First-principles data

Compound; Space group; measured; Method; Density of states N(E) averaged over approximately E_F ± 0.4 eV [states/eV per atom]; Spin polarisation near the Fermi level [%]; Largest local spin magnetic moment μ_spin [μB]
Eu2GeSe4; P21; ordered moment = 6.92 μB (for Eu, 2.2 K, saturation magnetisation at 5.5 T); PBEsol; 2.271; 91.90; 6.753